{"compound": "BePbS2", "space_group": "R3m", "method": "DFT (LDA)", "volume per atom [A^3/atom]": 21.3}
{"compound": "Fe2BiRuO6", "space_group": "R3", "method": "DFT (PBEsol)", "remark": "doubtful", "volume per atom [A^3/atom]": 11.3}
{"compound": "CaIn2Se4", "space_group": "I-42m", "method": "MACE-MPA-0 (machine-learned potential)", "volume per atom [A^3/atom]": 32.9}
{"compound": "Co2NiS4", "space_group": "Fd-3m", "system": "-3.6% biaxial strain in the (110) plane", "method": "DFT (PBEsol)", "volume per atom [A^3/atom]": 13.3}
{"compound": "LuBO3", "space_group": "Pnma", "system": "at 3 GPa", "method": "MACE-MPA-0 (machine-learned potential)", "volume per atom [A^3/atom]": 10.1, "observed": "LuBO3 (R-3c) at ambient pressure: volume = 11.31 Å³/atom (diffraction)"}
{"compound": "CoSe", "space_group": "P63/mmc", "system": "at 2 GPa", "method": "DFT (r2SCAN)", "volume per atom [A^3/atom]": 14.2, "observed": "CoSe (P63/mmc) at ambient pressure: volume = 15.12 Å³/atom (diffraction)"}
{"compound": "SiGe", "space_group": "P3m1", "system": "+1.2% biaxial strain in the (0001) plane", "method": "PET-OMAD-S (machine-learned potential)", "volume per atom [A^3/atom]": 21.6}
{"compound": "TiVZn6", "space_group": "P4/mmm", "system": "+1.5% uniaxial strain along [110]", "method": "PET-MAD-S 1.6 (machine-learned potential)", "volume per atom [A^3/atom]": 14.1}
{"compound": "YCo3", "space_group": "R-3m", "method": "PET-OMat-S (machine-learned potential)", "volume per atom [A^3/atom]": 14.3, "observed": "volume = 14.79 Å³/atom (diffraction)"}
{"compound": "B1 ZnTe", "method": "DFT (PBEsol)", "volume per atom [A^3/atom]": 22.7, "observed": "ZnTe (F-43m): volume = 28.08 Å³/atom (diffraction)"}
{"compound": "ordered Al0.125In0.125Ga0.75Sb0.75As0.25", "space_group": "Imm2", "system": "-0.8% uniaxial strain along [010]", "method": "PET-OMat-S+D3(BJ) (machine-learned potential)", "volume per atom [A^3/atom]": 28.1}
{"compound": "CsCl", "space_group": "P63/mmc", "method": "DFT (PBEsol)", "volume per atom [A^3/atom]": 50.3, "observed": "CsCl (Pm-3m): volume = 34.84 Å³/atom (diffraction)"}
{"compound": "η-Sn4Au", "space_group": "Ccce", "method": "PET-MAD-S 1.6 (machine-learned potential)", "volume per atom [A^3/atom]": 25.6, "observed": "Sn4Au (Aea2): volume = 24.84 Å³/atom (diffraction)"}
{"compound": "Ta3CN2", "space_group": "Amm2", "method": "DFT (r2SCAN)", "volume per atom [A^3/atom]": 11.7}
{"compound": "Ta3Ni20B6", "space_group": "Fm-3m", "method": "DFT (PBE)", "volume per atom [A^3/atom]": 10.2}
{"compound": "ordered Sn1.5Ge1.5N4", "space_group": "C2", "system": "-0.5% uniaxial strain along [100]", "method": "DFT (PBE)", "volume per atom [A^3/atom]": 13.3}
{"compound": "rhombohedral GeSe", "space_group": "R3m", "method": "rev-vdW-DF2", "volume per atom [A^3/atom]": 23.1, "observed": "GeSe (Pnma): volume = 22.57 Å³/atom (diffraction)"}
{"compound": "CrFeSi2", "space_group": "P21", "method": "DFT (PBEsol)", "volume per atom [A^3/atom]": 11.2}
{"compound": "Fe2As", "space_group": "P4/nmm", "method": "MACE-MPA-0 (machine-learned potential)", "volume per atom [A^3/atom]": 13.0, "observed": "volume = 13.10 Å³/atom (diffraction)"}
{"compound": "A-La2O3", "system": "-3% biaxial strain in the (0001) plane", "method": "revPBE", "volume per atom [A^3/atom]": 16.6, "observed": "unstrained La2O3 (Ia-3): volume = 18.62 Å³/atom (diffraction)"}
{"compound": "PbSi4C5", "space_group": "R3m", "method": "SevenNet-l3i5 (machine-learned potential)", "volume per atom [A^3/atom]": 11.9}
{"compound": "ordered Na0.5Rb0.5SnI3", "space_group": "P4/mmm", "method": "PBE+D3(BJ)", "volume per atom [A^3/atom]": 49.2}
{"compound": "Mo3ReO12", "space_group": "Pm", "method": "r2SCAN+rVV10", "volume per atom [A^3/atom]": 12.1}
{"compound": "VTi3Si4", "space_group": "Pmmm", "method": "MACE-MPA-0 (machine-learned potential)", "volume per atom [A^3/atom]": 14.1}
{"compound": "NiWMo", "space_group": "P3m1", "method": "DFT (r2SCAN)", "volume per atom [A^3/atom]": 14.3}
{"compound": "V4ZrN5", "space_group": "I4/mmm", "method": "DFT (LDA)", "volume per atom [A^3/atom]": 9.1}
{"compound": "ordered CoGe0.5Si0.5", "space_group": "P21/m", "method": "DFT (PBEsol)", "volume per atom [A^3/atom]": 12.1}
{"compound": "Mo3Nb", "space_group": "Cmmm", "method": "DFT (PBEsol)", "volume per atom [A^3/atom]": 15.8}
{"compound": "Bi3SbSe3Te3", "space_group": "Cm", "method": "DFT (PBEsol)", "volume per atom [A^3/atom]": 30.2}
{"compound": "LaAlO3", "space_group": "P3m1", "method": "DFT (PBEsol)", "volume per atom [A^3/atom]": 13.1, "observed": "LaAlO3 (Pm-3m): volume = 11.11 Å³/atom (diffraction)"}
{"compound": "SeO2", "space_group": "Pmc21", "system": "+1% biaxial strain in the (001) plane", "method": "PET-OMAD-S+D3(BJ) (machine-learned potential)", "volume per atom [A^3/atom]": 13.6, "observed": "unstrained SeO2 (P42/mbc): volume = 14.65 Å³/atom (173 K, diffraction)"}
{"compound": "GaBP2", "space_group": "P3m1", "method": "MACE-MPA-0 (machine-learned potential)", "volume per atom [A^3/atom]": 15.7}